compound	symmetry	case	theory	remark	result	experimental value
LaFeO3	Imma	-	HSE06 hybrid DFT	-	largest local spin magnetic moment μ_spin 4.188 Bohr magnetons	LaFeO3 (Pnma): ordered moment = 4.4 μB (for Fe, 110 K, neutron powder diffraction)
trigonal Hf2ZrSiC4	#156	-	DFT (PBEsol)	-	C13 129.6 GPa; C33 215.0 GPa; C44 45.97 GPa; VRH Poisson's ratio 0.359; aggregate compressional wave velocity VP 5.523 km/s; vt (polycrystal) 2.590 km/s	-
monoclinic Hf3Zr3B3N2	#8	-	HSE06 hybrid DFT	-	DOS within ~0.4 eV of EF 0.252 states/eV per atom	-
pyrochlore Lu2Ir2O7	-	substitutional nitrogen impurity at the oxygen site (NO) (next to 4 Lu), site fraction 1/28	DFT (PBEsol)	-	DOS within ~0.4 eV of EF 0.449 states/eV per atom	-
hexagonal YCu3Ga2	#194	-	r²SCAN+rVV10	-	cell volume per atom 15.8 Å^3/atom	-
monoclinic Rb2CaBr4	#12	-	HSE06 hybrid DFT	-	calculated smallest direct gap 5.327 eV	-
rhombohedral Hg3ZnSe2Te2	#160	-	r²SCAN+rVV10	doubtful: it includes the strain energy of another functional's geometry	formation energy from the elements -0.26 eV/atom	-
monoclinic BaTiS4	#15	substitutional niobium impurity at the titanium site (NbTi), site fraction 1/8	HSE06 hybrid DFT	-	calculated widest DOS gap near the Fermi level EF 1.270 eV; calculated highest occupied to lowest unoccupied eigenvalue gap 1.270 eV; total magnetization of the cell 1 Bohr magnetons; largest local spin magnetic moment μ_spin 0.564 Bohr magnetons	-
α-Sr2VO4	I4/mmm	(100) surface, 9.4 Å film	r²SCAN+rVV10	-	E_vac − EF 2.66 eV	-
monoclinic PtTa2S2Se4	#12	2D form, 2L	r²SCAN+D3(BJ)	-	cleaving energy 0.46 J/m²	-
YPdAl	Pnma	(001) surface, 11.5 Å film	PET-OMat-S (machine-learned potential)	-	surface formation energy 1.28 J/m²	-
3R-silver aluminum oxide	-	substitutional tantalum impurity at the silver site (TaAg), site fraction 1/7	HSE06 hybrid DFT	doubtful: differences from other cells or methods may come from unequal k-meshes, smearings or other settings	largest local spin magnetic moment μ_spin 0.689 Bohr magnetons	-
rhombohedral Ru2Ni2Cu3	#160	substitutional silver impurity at the ruthenium site (AgRu) (next to 6 Cu and 6 Ru), 25% Ag substitution	WC	-	DOS within ~0.4 eV of EF 0.963 states/eV per atom	-
cotunnite hafnium dioxide	-	-	HSE06 hybrid DFT	-	calculated widest DOS gap near the Fermi level EF 5.013 eV; calculated highest occupied to lowest unoccupied eigenvalue gap 5.013 eV	HfO2 (P21/c): band gap = 5.9 eV
V2TaMoS8	Pmm2	-	r²SCAN+rVV10	-	DOS within ~0.4 eV of EF 0.321 states/eV per atom; spin polarization near the Fermi level -8.98 %; largest local spin magnetic moment μ_spin 0.996 Bohr magnetons	-
Fe3Pt2	-	(001)-oriented film, roughly 9 Å in thickness, a {100} face of the cubic parent, outermost iron substituted with cobalt	DFT (PBEsol)	-	DOS within ~0.2 eV of EF 1.325 states/eV per atom; spin polarization near the Fermi level -72.91 %; largest local spin magnetic moment μ_spin 2.838 Bohr magnetons	-